Crystal & Symmetry & System & Theory & Remark & Volume [Å^3/atom] & measured \\
\hline
Sn$_3$MgSe$_3$Te & Pmm2 & - & N12 & - & 26.6 & - \\
Se (selenium) & C222$_1$ & -2% [010] uniaxial strain & r²SCAN+D3(BJ) & doubtful: it relaxed to a cell whose proportions differ from the given one's by over 8% & 28.8 & unstrained Se (P21/c): volume = 28.47 Å³/atom (173 K, diffraction) \\
InGaNSb & P3m1 & - & GGA-PBEsol & - & 19.8 & - \\
Pt6GeSi2 & Cmcm & - & GGA-PBEsol & - & 15.7 & - \\